According to r2SCAN, harmonic, chalcopyrite copper iron disulfide (remark: without LO-TO splitting) has a highest zone-center phonon frequency of 361 cm⁻¹. According to optB88-vdW, α-titanium (space group P6₃/mmc) has a longitudinal speed of sound of 6.14 km/s, a transverse speed of sound of 3.12 km/s and a Debye temperature of 404 K. When it is measured, the longitudinal speed of sound is 6.07 km/s (polycrystal, 295 K), the transverse speed of sound is 3182 m/s (293 K) and the Debye temperature is 430 K (hcp). According to PET-MAD (a learned potential that was trained on r2SCAN), at its own relaxed structure and not DFT's, rock-salt NaBr (space group Fm-3m) has a volume of 26.3 Å³ per atom. When it is measured, the volume is 26.65 Å³/atom (305 K, diffraction). According to DFT-PBEsol, KIn(TeO₃)₂ (space group Pnma) has a formation energy of -1.39 eV per atom. At the BLYP level, Ti2AlN (space group P63/mmc) shows an isotropic shear modulus of 105 GPa, an isotropic Young's modulus of 252 GPa, an isotropic Poisson's ratio of 0.202, an elastic constant C11 of 277 GPa, an elastic constant C12 of 61.1 GPa and an elastic constant C13 of 83.7 GPa. Measurements on it find a shear modulus of 112 GPa (ultrasonic pulse echo), a Young's modulus of 286 GPa (MAX phase, hexagonal) and a Poisson's ratio of 0.18 (MAX phase, hexagonal). At the DFT-PBEsol level, LiBa₄Ta₃O₁₂ (space group P6₃mc) shows a static dielectric constant of 40.0. Experiment gives LiBa4Ta3O12 (8H) a static permittivity of 28 (polycrystal, 298 K). According to r2SCAN+rVV10, corundum-type Mg₄Ta₂O₉ (space group P3̄c1) has a cohesive energy of 6.45 eV per atom. At the PBE+D3 level, caesium tin iodide (CsSnI₃) (space group Pnma) (remark: it relaxed far from the starting structure) shows a lattice constant a of 8.799 Å, a lattice constant b of 12.346 Å and a lattice constant c of 8.458 Å. Measurements on it find a = 10.35, b = 4.763, c = 17.684 Å (300 K, diffraction, on the paper's own axes).